| Compound | Space group | Case | Method | Remark | Theoretical electronic band gap [eV] | expt. |
|---|---|---|---|---|---|---|
| scheelite-type ThGeO4 | - | (001) facet, film thickness 5.7 Å | PBEsol | - | 3.70 | - |
| SnZn4O5 | I-4, #82 | - | HSE06@PBE | - | 1.72 | - |
| ordered Na0.5Li0.5TaO3 | R3, #146 | - | PBEsol | - | 4.60 | - |
| ZnGeN2 | R3m | (11-20) surface, 4.8 Å film | HSE06 | - | 1.51 | bulk ZnGeN2 (orthorhombic, Pna21): band gap = 3.3 eV |
| KBiO3 | R-3c, #167 | - | WC | doubtful: the gap is so narrow that the bands may be crossed or inverted | 0.12 | KBiO3 (phase not stated): band gap = 2.04 eV |
| α-GeSe | Pnma | sheet, 1 layer | HSE06@PBE | - | 1.67 | GeSe (Pnma): band gap = 1.26 eV (nanostructure, 4 layers, diffuse reflectance) |
| claudetite (As2O3) | P21/c | - | PBE+D3 | - | 3.77 | band gap = 4.0 eV (monoclinic) |
| Ge2N2O | Cmc21, #36 | - | HSE06@PBE | - | 4.00 | - |
| ordered Zn0.125Cd0.875S0.25Se0.25Te0.5 | Pm, #6 | - | PBEsol | doubtful: the gap is so narrow that the bands may be crossed or inverted | 0.10 | - |
| Mn3GaN | Pm-3m, #221 | - | LDA | - | 0.00 | - |
| MoSTe | - | nanosheet | HSE06 | - | 1.95 | - |
| Mg2SnBr6 | C2/m, #12 | nanosheet, 2 ML | PBE0@PBE | - | 4.23 | - |
| SnGeSi | Cm | (010) surface, 6.2 Å film, hydrogen-capped | PBEsol | - | 1.40 | - |
| 2H-WSSe | P63mc | - | HSE06 | - | 1.32 | WSSe (P3m1): optical gap = 1.9 eV (film, 1 layer, 0 K, photoluminescence) |
| ZrSnGeSiO8 | Pm | - | HSE06 | - | 3.62 | - |
| BiSbSTe2 | Pm | (010) surface, 14.7 Å film | r²SCAN | - | 0.69 | - |
| fcc Au | - | (111) facet, film thickness 11.8 Å | PBE | - | 0.00 | bulk Au (Fm-3m): band gap = 0 eV (a metal, no gap) |
| zinc-blende CdS | F-43m | (110) surface, 6.2 Å film | HSE06@PBE | - | 2.63 | bulk CdS (sphalerite, F-43m): band gap = 2.42 eV (298 K) |
| Ga2InP2As | Imm2, #44 | (010) facet, film thickness 18.0 Å | r²SCAN | - | 0.89 | - |
| ScInO3 | R3c, #161 | - | PBE | - | 2.97 | - |
| Li2TeO3 | C2/c, #15 | - | HSE06@PBE | - | 4.57 | - |
| SnHgSe2 | Cm | sheet, 2 layers | HSE06@PBE | - | 1.39 | - |
| PdNi2 | C2/c, #15 | (001) facet, film thickness 6.3 Å | vdW-DF | - | 0.00 | - |
| ordered W0.5Mo0.5N | P3m1, #156 | (11-20) facet, film thickness 7.2 Å | PBE | - | 0.00 | - |